In3AlAs2Sb2 [P3m1], +1% uniaxial strain along [0001] by r²SCAN -> volume 30 A^3/atom
Zn2InGa intermetallic [P4/mmm, no. 123] by HSE -> volume 19 A^3/atom
Au2In intermetallic [Fd-3m, no. 227] by HSE -> volume 20 A^3/atom
Ti3Mo3Au2 intermetallic [R32, no. 155] by r²SCAN+rVV10 -> volume 16 A^3/atom
As1 In1 Te1 Zn1 [R3m, no. 160] by HSE -> volume 29 A^3/atom
CuAlCl4 (cuprous aluminum tetrachloride) [I-4, no. 82] by HSE -> volume 28 A^3/atom; vs experimental value: CuAlCl4 (Pna21): volume = 25.06 Å³/atom (293 K, diffraction)
cadmium beryllium zinc sulfide CdBeZn2S4 [P3m1, no. 156] by PET-OMat-S (machine-learned potential) -> volume 20 A^3/atom
Ag3 In3 Ti2 Zn3 Zr1 [Cmm2, no. 35] by HSE -> volume 18 A^3/atom
CaGe [Cmcm], -1.5% biaxial strain in the (001) plane by GGA-PBEsol -> volume 23 A^3/atom
titanium gallium silicide TiGaSi [Cmcm, no. 63], -1.2% biaxial strain in the (001) plane by LDA -> volume 14 A^3/atom
CoNi2Al3 [P-3m1] by HSE03 -> volume 12 A^3/atom
Al1 Ga3 Ge2 Rb4 Si2 [Imm2, no. 44], +1.6% uniaxial strain along [001] by GGA-PBEsol -> volume 30 A^3/atom